crystal; symmetry; system; method; remark; result; observed
IrCu; I4_1/amd; -; r2SCAN-L; -; average volume per atom 13.3 Å3/atom; -
Ba4SnH10; I4/m; -; DFT (PBEsol); -; formation energy from the elements -0.28 eV/atom; -
Eu2Au4GaGe3; P-4m2; -; r2SCAN meta-GGA; -; "D(E) averaged from about 0.2 eV below to about 0.2 eV above EF 0.829 states/eV per atom; spin polarization ratio near the Fermi energy 51.38 %; highest spin magnetic moment among all atomic sites 6.458 μB"; -
Ni5Co2Ag4; Cm; -; EAM (force field); without LO-TO splitting; ω_max(Γ) 236 cm^-1; -
TiMo2Cu; P4mm; -; r2SCAN meta-GGA; -; average volume per atom 14.8 Å3/atom; -
C4H8N10O8; P-1; -; r2SCAN+D3(BJ); -; "a-axis length 5.764 Å; unit-cell parameter b 7.297 Å; length of lattice vector c 8.185 Å; D_calc 1.897 g cm⁻³; average nearest-neighbor distance ⟨dNN⟩ 1.197 Å; minimum first-shell distance around O 1.223 Å"; a = 5.769, b = 7.321, c = 8.406 Å (single crystal, 296 K, single-crystal X-ray diffraction, on the paper's own axes)
Cu3AsS3Se; Ama2; -; PET-OMat-S (machine-learned potential); -; formation energy from the elements -0.19 eV/atom; -
SrEuAu4Sn4; P4mm; -; r2SCAN meta-GGA; -; "spin polarization ratio near the Fermi energy 39.87 %; highest spin magnetic moment among all atomic sites 6.522 μB"; -
VMo2Mn6Si3; C2/m; -; DFT (PBEsol); -; D(E) averaged from about 0.4 eV below to about 0.4 eV above EF 0.740 states/eV per atom; -
InS; Pnnm; -; TASK; doubtful; extinction coefficient k at 589 nm 0.000; -
C7H10N2O2; P-1; -; PET-MAD-S 1.6+D3(BJ) (machine-learned potential); -; softest optical mode frequency at q = 0 (negative if unstable) 53.71 cm^-1; -
Ni2OCl2; I4_1/amd; -; PBEsol+DMFT; -; "max. long-lived d moment (PM state) 1.829 μB; max. instantaneous d moment 1.874 μB"; -
Sb2S2Te; I4/mmm; -; HSE06 hybrid DFT; -; calculated E_gap 0.00 eV; -
YRh2P2; P4/nmm; -1% uniaxial strain along [001]; r2SCAN meta-GGA; -; "a-axis length 4.115 Å; length of lattice vector c 9.361 Å; D_calc 7.474 g cm⁻³; average nearest-neighbor distance ⟨dNN⟩ 2.487 Å; minimum first-shell distance around P 2.313 Å; longest center-to-vertex distance in the P coordination polyhedron 2.435 Å"; -
Mo2RhCo; P4/mmm; -; r2SCAN meta-GGA; -; "a-axis length 3.782 Å; length of lattice vector c 3.820 Å; D_calc 10.75 g cm⁻³; average nearest-neighbor distance ⟨dNN⟩ 2.674 Å"; -
K3Rb3H4F2; C2; -; HSE06 hybrid DFT; -; "a-axis length 7.016 Å; unit-cell parameter b 12.20 Å; length of lattice vector c 7.013 Å; D_calc 2.444 g cm⁻³; average nearest-neighbor distance ⟨dNN⟩ 2.778 Å; lattice parameter β (conventional cell) 109.7 degrees"; -